double perovskite Ca2FeSbO6 was studied in r²SCAN, where its largest local moment equals 3.92 μB, its magnetisation μ0M equals 0.00 T and its lowest energy among non-FM spin configurations, referenced to FM equals -36 meV per magnetic atom.

Within HSE06, FeF3 in No. 148 is found to have a largest local moment of 4.12 μB, a magnetisation μ0M of 0.00 T and a lowest energy among non-FM spin configurations, referenced to FM of -9 meV per magnetic atom. Experiment gives FeF3 (R-3c) a saturation magnetisation of 0.004 T (300 K). Experiment gives FeF3 (pyrochlore, Fd-3m) an ordered moment of 3.32 μB (for Fe, neutron diffraction).

hexagonal perovskite RbCoCl3 in No. 194 was studied in r2SCAN+U, where its largest local moment equals 2.67 μB, its magnetisation μ0M equals 0.00 T and its lowest energy among non-FM spin configurations, referenced to FM equals -7 meV per magnetic atom. Experiment gives it an ordered moment of 3.19 μB (for Co, 1.5 K, neutron powder diffraction).

CeCo12B6 in No. 166 was studied in r²SCAN, where its largest local moment equals 1.36 μB, its magnetisation μ0M equals 0.55 T and its magnitude of the spin polarization at the Fermi level equals 20 %. When it is measured, the saturation moment per atom is 0.24 μB (4 K, at 2 T).

Within r2SCAN+U, Tl2MnI4 in No. 65 (remark: the magnetic order is undecided) is found to have a largest local moment of 4.66 μB, a magnetisation μ0M of 0.00 T and a lowest energy among non-FM spin configurations, referenced to FM of 0.0 meV per magnetic atom.

Within r²SCAN, YMnIn in No. 38 is found to have a largest local moment of 4.15 μB, a magnetisation μ0M of 0.17 T, a magnitude of the spin polarization at the Fermi level of 71 % and a lowest energy among non-FM spin configurations, referenced to FM of -132.5 meV per magnetic atom.

Cs3Ni2I7 in Cm was studied in r2SCAN+rVV10, where its largest local moment equals 1.44 μB, its magnetisation μ0M equals 0.00 T and its lowest energy among non-FM spin configurations, referenced to FM equals -14 meV per magnetic atom.

Within r²SCAN, LiCr2O4 in Imma is found to have a largest local moment of 2.31 μB, a magnetisation μ0M of 0.00 T and a lowest energy among non-FM spin configurations, referenced to FM of -19 meV per magnetic atom.

EuO(OH) in No. 166 was studied in r²SCAN (remark: the magnetic order is undecided), where its largest local moment equals 5.93 μB, its magnetisation μ0M equals 1.32 T and its lowest energy among non-FM spin configurations, referenced to FM equals 0.1 meV per magnetic atom.

Within r2SCAN+U, NaMn4O8 in I4/m is found to have a largest local moment of 2.91 μB, a magnetisation μ0M of 1.09 T, a magnitude of the spin polarization at the Fermi level of 100 % and a lowest energy among non-FM spin configurations, referenced to FM of 6 meV per magnetic atom.

Within r2SCAN+U, Li2Ni3Co2O8 in No. 2 is found to have a largest local moment of 2.38 μB and a magnitude of the spin polarization at the Fermi level of 100 %.

Within r2SCAN+rVV10, PbCr3O6 in No. 12 is found to have a largest local moment of 2.21 μB, a magnetisation μ0M of 0.00 T, a magnitude of the spin polarization at the Fermi level of 0.0 % and a lowest energy among non-FM spin configurations, referenced to FM of -11 meV per magnetic atom.

Cs2EuMg2Te4 in Ibam was studied in PBE, where its largest local moment equals 6.88 μB, its magnetisation μ0M equals 0.21 T and its lowest energy among non-FM spin configurations, referenced to FM equals 0.0 meV per magnetic atom.

K3W2Cl9 in R3m was studied in r²SCAN, where its largest local moment equals 1.10 μB, its magnetisation μ0M equals 0.00 T and its lowest energy among non-FM spin configurations, referenced to FM equals -207 meV per magnetic atom.

NiPdF4 in No. 113 was studied in r²SCAN, where its largest local moment equals 1.69 μB, its magnetisation μ0M equals 0.00 T and its lowest energy among non-FM spin configurations, referenced to FM equals -58 meV per magnetic atom.

Fe2S in No. 63 was studied in r2SCAN+rVV10, where its largest local moment equals 3.12 μB, its magnetisation μ0M equals 1.45 T, its magnitude of the spin polarization at the Fermi level equals 9 % and its lowest energy among non-FM spin configurations, referenced to FM equals 0.0 meV per magnetic atom.